First-principles data

With PBEsol+D3, we obtain for PbMgLa2O5 in Immm, orthorhombic an atomic volume of 15 Å³/atom. Calculations on Y4GeBiSe2 in Imma, orthorhombic (-3% biaxial strain in the (001) plane) with PBEsol yield an atomic volume of 24 Å³/atom. With TM, we obtain for AuSe in C2/c, monoclinic an atomic volume of 22 Å³/atom. In experiments on AuSe (C2/m), the volume is 23.02 Å³/atom (diffraction). Calculations on Y3CuSe6 in P-1, triclinic with HSE06 yield an atomic volume of 25 Å³/atom. Calculations on Zr6CSb in R-3, rhombohedral with HISS yield an atomic volume of 21 Å³/atom. With SCAN+rVV10, we obtain for C10H8Br2Fe in P2_1, monoclinic (at 2 GPa) an atomic volume of 10 Å³/atom. Measurements on C10H8Br2Fe (P21) at ambient pressure find a volume of 11.53 Å³/atom (100 K, diffraction). Calculations on Fe6CoAl in P4/mmm, tetragonal with EAM (force field) yield an atomic volume of 12 Å³/atom. With PET-OMAD-S (machine-learned potential), we obtain for Lu2Pt2O7 in Fd-3m, cubic (-2.4% biaxial strain in the (111) plane) an atomic volume of 11 Å³/atom. With PBEsol, we obtain for InAlP2 in P-4m2 (at 2 GPa) an atomic volume of 22 Å³/atom. Calculations on Cd4Se3Te in Cm (+1.2% biaxial strain in the (100) plane) with PBEsol yield an atomic volume of 30 Å³/atom. With optB88-vdW, we obtain for TlInF2 in Amm2, orthorhombic an atomic volume of 23 Å³/atom. Calculations on In2GaAlN4 in Imm2 (-1% biaxial strain in the (001) plane) with GFN1-xTB (tight binding) yield an atomic volume of 15 Å³/atom. Calculations on Hf2IrPtCu2Al2 in P-4m2 with r2SCAN yield an atomic volume of 15 Å³/atom. Calculations on PuAl3 in Pm-3m with LDA (remark: not the ground state) yield an atomic volume of 18 Å³/atom. With r2SCAN, we obtain for Sr3FeNb2O9 in P-3m1, trigonal an atomic volume of 13 Å³/atom. With MACE-MPA-0 (machine-learned potential), we obtain for V3Si in I-42m, tetragonal an atomic volume of 13 Å³/atom. As measured, V3Si (Pm-3n) has a volume of 13.03 Å³/atom (diffraction). With PBEsol, we obtain for ScBiO3 in C2/m, monoclinic an atomic volume of 14 Å³/atom. Experimentally, ScBiO3 (C2) has a volume of 13.73 Å³/atom (diffraction). With LDA, we obtain for Lu2S2Te in Immm, orthorhombic an atomic volume of 26 Å³/atom. Calculations on Ti6NiAl in Pm-3, cubic (-0.5% biaxial strain in the (001) plane) with r²SCAN+rVV10 yield an atomic volume of 15 Å³/atom. Calculations on In7P2AsSb4 in R3m, rhombohedral with PBEsol yield an atomic volume of 31 Å³/atom. Calculations on PbO2 in Fm-3m, cubic with PBEsol+D3(BJ) yield an atomic volume of 12 Å³/atom. As measured, PbO2 (P42/mnm) has a volume of 13.88 Å³/atom (diffraction). With PBEsol, we obtain for Zn2Hg2SSe3 in P-421m an atomic volume of 25 Å³/atom. Calculations on Al2TaNbO8 in Pnc2, orthorhombic (at 12 GPa) with r2SCAN yield an atomic volume of 10 Å³/atom. With r2SCAN, we obtain for Na2MgHgF6 in R3, rhombohedral (R3 order with 77% unlike pairs) an atomic volume of 13 Å³/atom.